Simulation summary

* MgSc3Au2 (P4/mmm): PBEsol cell volume per atom 20.0 Å³/atom
* palladium silicide (Pd5Si3) (Cmmm): PET-OMat-S (machine-learned potential) E_f -0.46 eV/atom
* Au3Cu2 (P-3m1), +3.6% uniaxial strain along [11-20]: HSEsol DOS within ~0.2 eV of E_F 0.234 states/eV per atom
* BS (P-3m1): LDA bulk modulus B_0 55 GPa; vs experiment: BS (rhombohedral r-BS, R-3m): bulk modulus = 42.2 GPa (powder, 300 K, synchrotron X-ray diffraction in diamond anvil cell)